First-principles data

zircon-type ScPO$_{4}$ by PET-OMAD-S (machine-learned potential) -> cell volume per atom 10.5 Å³/atom [observed: volume = 10.43 Å³/atom (diffraction)]
MoReSe$_{4}$ (molybdenum rhenium selenide) (P$\bar{6}$m2) by PBE+D3(BJ) -> cell volume per atom 19.3 Å³/atom
Ti$_{2}$SiGe (C2/m), -3.6% isotropic strain within the (001) plane by r²SCAN+rVV10 -> density of electronic states g(E) within roughly 0.2 eV on either side of the Fermi level 0.456 states/eV per atom, mean magnitude of the group velocity on the Fermi surface 3.695 10⁵ m/s
Cd$_{4}$SeTe$_{3}$ (P4/mmm) by PBEsol -> E$_{form}$ -0.29 eV/atom